Simulation summary

CrFeB8 (space group P2/m), +1.5% uniaxial strain along [100] / MACE-MPA-0 (machine-learned potential) / strain energy Es 2.260 meV atom⁻¹ / uniaxial stress σ (positive in tension) 6.563 GPa
C1 Cr2 Mo4 N1 (space group P-3m1, #164) / DFT-PBE (remark: doubtful) / cell volume per atom 12.6 Å³ per atom
In3 S1 Se1 Te1 (space group Cm, #8), ε_biax = -1% in the (100) plane / PBE+D3(BJ) / longest S–neighbour distance in the first coordination sphere 2.579 Å / out-of-plane strain normal to (100) 0.539 %
Se1 Sn1 Te1 (space group P-6m2, #187) / rev-vdW-DF2 / cell volume per atom 28.2 Å³ per atom
Pt1 Sb1 Sr1 (space group P-6m2, #187), ε_biax = -0.75% in the (0001) plane / PBE+SOC / density of states N(E) averaged over approximately EF ± 0.2 eV 0.492 states/eV per atom / mean carrier speed at the Fermi energy 5.970 10⁵ m/s
NiZnSn2 (space group P-3m1) / DFT (LDA) / bulk modulus 105 GPa
As1 Se3 Tl3 (space group R3m, #160) / DFT-PBEsol / cell volume per atom 27.8 Å³ per atom [experiment: volume 28.50 Å³/atom (diffraction)]
La2 O6 Ru1 Ti1 (space group P4/mmm, #123) / DFT-r2SCAN / density of states N(E) averaged over approximately EF ± 0.2 eV 0.259 states/eV per atom
CoNb3S6 (space group P6322), +3% biaxial strain in the (0001) plane / GFN1-xTB (tight binding) / density of states N(E) averaged over approximately EF ± 0.4 eV 0.920 states/eV per atom / strain energy Es 11.77 meV atom⁻¹ / average of the two in-plane principal stresses (tension taken as positive) 3.612 GPa
B4 Cr4 Fe1 Mn1 (space group P4/m, #83) / DFT-PBEsol / a-axis lattice constant 5.449 Å / lattice constant c 2.879 Å / mass density 7.033 g cm⁻³ / nearest-neighbor distance averaged over all atoms 2.021 Å / shortest B nearest-neighbour distance 1.803 Å / longest B–neighbour distance in the first coordination sphere 1.803 Å
half-Heusler HfPtSn / PBE0 / calculated band gap Eg 1.90 eV
Co1 Cu1 (space group P-6m2, #187), ε_biax = +2.25% in the (10-10) plane / DFT-PBE / density of states N(E) averaged over approximately EF ± 0.2 eV 0.873 states/eV per atom / mean carrier speed at the Fermi energy 3.560 10⁵ m/s / spin polarization near the Fermi level -62.79 % / highest spin moment of any atom 1.731 Bohr magnetons